First-principles data

N$_{\mathrm{S}}$ (next to 1 S) in FeMg$_3$S$_8$ (No. 148) (doped with 6.25% nitrogen) was studied in PBEsol (remark: doubtful), where its net μ$_{spin}$ per cell equals 0.996 μB and its largest local spin magnetic moment μ$_{spin}$ equals 0.406 μB. Ga$_{\mathrm{Al}}$ in B2 NiAl (No. 221) (site fraction 1/16) was studied in PBEsol, where its substitutional energy equals 0.5 eV. Sr2BrCl2I (P-6m2) was studied in LDA, where its electron effective mass m* equals 0.42 m₀. the C54 TiGe$_2$(001) surface (No. 70) (4.4 Å thick) was studied in PBEsol, where its workfunction equals 4.0 eV. Within r²SCAN+D3(BJ), the InN(110) surface (No. 216) (7.1 Å thick) (remark: doubtful: it includes the strain energy of another functional's geometry) is found to have a γ$_{surf}$ of 1.7 J m⁻². Al$_2$GaTe$_2$S$_2$ (No. 6) was studied in r2SCAN, where its electron effective mass m* equals 0.70 m₀. Within PBEsol, a two-dimensional (2D) nanosheet of Bi$_2$BrI$_5$ (remark: doubtful) is found to have an ionization potential (IP) of 6.6 eV. Within TPSS, Ti$_2$GeSi$_3$ (No. 13) is found to have a near-Fermi-level density of states (DOS, window half-width ≈ 0.4 eV) of 0.365 states/eV per atom. Within LDA, a two-dimensional (2D) nanosheet of 1T-SnSe$_2$ (No. 164) (thickness of 4 layers) is found to have a cleavage energy of 0.3 J m⁻². Within PBEsol, defect chalcopyrite ZnAl$_2$Se$_4$ is found to have a volume per atom of 24 Å³ per atom. As measured, it has a volume of 23.58 Å³/atom (diffraction). the InNbO$_4$(001) surface (No. 13) (10.4 Å thick) was studied in MACE-MPA-0 (machine-learned potential), where its γ$_{surf}$ equals 1.1 J m⁻². Within WC, TaAg (P4/nmm) is found to have a near-Fermi-level density of states (DOS, window half-width ≈ 0.2 eV) of 0.822 states/eV per atom and a mean Fermi speed of 4.156 10⁵ m/s. Within PBEsol, Co$_3$NiAg$_4$Cu$_8$ (No. 156) is found to have a magnetic moment per atom of 0.3 μ_B/atom. Within PBE, the FeSb(11-20) surface (No. 194) (6.0 Å thick) is found to have a γ$_{surf}$ of 1.3 J m⁻². Within optB88-vdW, neutral Se$_{\mathrm{Sn}}$ (next to 6 Se) in SnMoS$_2$Se$_2$ (No. 156) (36 atoms/cell) is found to have a near-Fermi-level density of states (DOS, window half-width ≈ 0.4 eV) of 0.204 states/eV per atom. Al$_2$NP (No. 31) was studied in PBEsol, where its bulk elastic modulus equals 119 GPa. the LiNO2(100) surface (#44) (9.9 Å film) was studied in PBEsol, where its electron affinity χ equals 3.8 eV. Within PBE, Sn$_5$Sb (No. 8) is found to have a near-Fermi-level density of states (DOS, window half-width ≈ 0.2 eV) of 0.519 states/eV per atom. Within PBE, the A15 W(001) surface (3.1 Å thick) is found to have a workfunction of 3.9 eV. When W (Im-3m) is measured, the work function is 4.52 eV (single crystal, (001) face, Richardson plot, extrapolated to 0 K, thermionic emission). the pyrite-type ZnS$_2$(001) surface (6.0 Å thick) was studied in PW91, where its electron affinity χ equals 3.7 eV. Neutral V$_{\mathrm{Ta}}$ (next to 4 As and 2 P) in Ta$_2$AsP (No. 44) (36-atom supercell, referenced to the pure elements) was studied in SCAN (remark: doubtful: it includes the strain energy of another functional's geometry), where its defect formation energy equals 3.6 eV. The (010) surface of Sb4Se3Te3 (C2/m) (8.3 Å film) was studied in PBEsol, where its nearest-neighbor distance averaged over all atoms equals 2.676 Å, its separation of the film's two opposite outermost atomic planes equals 8.229 Å and its minimum interatomic distance equals 2.560 Å. Within LDA, Al$_{\mathrm{Si}}$ (site 6 of 7) in W$_3$MoGeSi$_7$ (No. 6) (doped with 14.3% aluminum) is found to have a near-Fermi-level density of states (DOS, window half-width ≈ 0.4 eV) of 0.251 states/eV per atom. Within LDA, the zinc-blende AlP(110) surface (7.7 Å thick) (remark: doubtful: it includes the strain energy of another functional's geometry) is found to have a γ$_{surf}$ of 1.1 J m⁻².